Computed values

Crystal, Symmetry, Case, Functional, Remark, Result, experiment
CdZn7Te8, No. 156, -, MACE-MPA-0 (machine-learned potential), -, Hill shear modulus 19.43 GPa; E_Hill 50.94 GPa; second-order elastic constant C11 72.53 GPa; second-order elastic constant C12 35.48 GPa; second-order elastic constant C13 25.57 GPa; second-order elastic constant C33 86.16 GPa, -
Ba2CdSn2O7, No. 139, under an applied pressure of 10 GPa, HSE06, -, atomic volume 13.8 A^3/atom, -
aluminium nitride (AlN), -, "[1-100], [11-20] shear strain component = +3%", PBEsol+D3(BJ), -, E_strain 3.471 meV atom⁻¹; shear stress σs 3.580 GPa, -
Ba2AgLiTe2F2, No. 115, -, evGW@r2SCAN, -, onset of the high-absorption region (α ≥ 10/μm) 4.325 eV; optical reflectivity at a wavelength of 589 nm 14.84 %; 589 nm refractive index 2.253; absorption index k at 589 nm 0.000; 193 nm refractive index 2.352; absorption index k at 193 nm 1.962, -
RhAl2, No. 225, -, r2SCAN, -, atomic volume 16.5 A^3/atom, -
rock-salt yttrium monosulphide, No. 225, -, HSE06, -, atomic volume 20.9 A^3/atom, volume = 20.65 Å³/atom (diffraction)
LiCuBi2Se4, No. 10, -, r2SCAN0, -, calculated bandgap 1.50 eV, -
PdGa2F8, No. 12, under an applied pressure of 4 GPa, HSE06, -, calculated direct band gap 2.826 eV, -
Mg2GeSiO6, No. 9, "+2.4% uniaxial deformation along [001], cell otherwise fixed", MACE-MPA-0 (machine-learned potential), -, "E_strain 4.198 meV atom⁻¹; uniaxial stress (+ tensile, − compressive) 4.982 GPa", -
AlGa3O6, R3, +3% biaxial strain in the (0001) plane, GLLB-SC, -, electron effective mass m* 0.30 mₑ, -
InAl3P3Sb, No. 25, "+2% uniaxial deformation along [001], cell otherwise fixed", rSCAN, -, "E_strain 3.154 meV atom⁻¹; uniaxial stress (+ tensile, − compressive) 2.175 GPa", -
WNi7, No. 225, +1.6% [111] uniaxial strain, PBEsol, -, calculated bandgap 0.00 eV, -
Mg2Hg2ZnTe5, R3m, R3m order with 12% unlike pairs, PET-OMAD-S (machine-learned potential), -, atomic volume 32.8 A^3/atom, -
Zn2SnGeAs4, No. 40, -, MS-PBEl, -, calculated bandgap 0.00 eV, -
NiAgCu2, No. 10, "+2% (100) biaxial strain, out-of-plane dimension fixed", HSE06, -, density of states within about 0.2 eV of the Fermi energy 0.285 states/eV per atom; mean carrier speed at the Fermi energy 9.058 10⁵ m/s, -
NiPtBi3, No. 11, +1.5% [001] uniaxial strain, r2SCAN, -, density of states within about 0.2 eV of the Fermi energy 0.462 states/eV per atom, -
silver gallium ditelluride (AgGaTe2), No. 122, +0.5% (001) biaxial strain, PBEsol, doubtful: the gap is so narrow that the bands may be inverted, hole effective mass (harmonic mean over directions) 0.075 mₑ, -
YNi2B2, Fddd, +2% uniaxial strain along [001], PET-MAD-S 1.6 (machine-learned potential), doubtful: it relaxed to a cell whose proportions differ from the given one's by over 8%, atomic volume 12.3 A^3/atom, -
aluminium tetraoxycarbide (Al4CO4), No. 36, -, HSE06, doubtful, hole effective mass (harmonic mean over directions) 5.348 mₑ, -
MoPd5Si4, No. 123, -, MACE-MPA-0 (machine-learned potential), -, atomic volume 14.1 A^3/atom, -
Zn2La, Fd-3m, -, WC, "doubtful: the average over energy may be far from the value at the Fermi level itself, and can even change the other way", density of states within about 0.2 eV of the Fermi energy 0.460 states/eV per atom, -
tungsten(IV) selenide (WSe2), No. 187, -, GFN1-xTB (tight binding), doubtful: it relaxed to a cell whose proportions differ from the given one's by over 8%, atomic volume 19.4 A^3/atom, WSe2 (P63/mmc): volume = 20.15 Å³/atom (diffraction)
In2CoNiBi2, R3m, -, MACE-MPA-0 (machine-learned potential), -, Hill shear modulus 28.82 GPa; E_Hill 75.31 GPa; second-order elastic constant C11 101.1 GPa; second-order elastic constant C12 43.47 GPa; second-order elastic constant C13 50.12 GPa; second-order elastic constant C33 94.25 GPa, -
SmYCo, No. 71, -0.5% (100) biaxial strain, PBEsol+DMFT, -, largest screened d-shell local moment in the paramagnetic phase 0.156 μB; largest unscreened (instantaneous) d-shell local moment 1.424 μB; quasi-particle mass in units of the bare band mass 1.139, -
C5H5Cl3Ti, No. 11, under an applied pressure of 2 GPa, r2SCAN, doubtful, hole effective mass (harmonic mean over directions) 3.977 mₑ, -
InBN2, No. 156, keeping the GaBN2 lattice, GW (G0W0@r2SCAN), -, calculated direct band gap 2.760 eV, -
In3AlP4, R-3m, -, PBEsol, -, atomic volume 19.2 A^3/atom, -
Mo2Ge, P-31m, -, LDA, -, density of states within about 0.2 eV of the Fermi energy 0.533 states/eV per atom, -
Ca3Ga4Si2, No. 12, -, r2SCAN, -, density of states within about 0.2 eV of the Fermi energy 0.266 states/eV per atom, -
Al3Y3AgCuZn, No. 174, -, PBEsol, -, density of states within about 0.2 eV of the Fermi energy 0.536 states/eV per atom, -
fcc Ar, Fm-3m, at 1.5 GPa, HSE06+D3, -, electron effective mass m* 0.53 mₑ, "Ar (solid, Fm-3m) at ambient pressure: electron mass = 0.5 m_e (from Wannier series of Xe impurity, impurity exciton spectra)"
LiSr2CuO4, No. 123, -, PBEsol, -, second-order elastic constant C33 185.7 GPa; second-order elastic constant C44 50.02 GPa; VRH Poisson's ratio 0.265; longitudinal sound velocity vl (polycrystalline) 5.978 km s⁻¹; S-wave velocity of the polycrystalline material 3.382 km s⁻¹; θD from elastic constants 478.0 K, -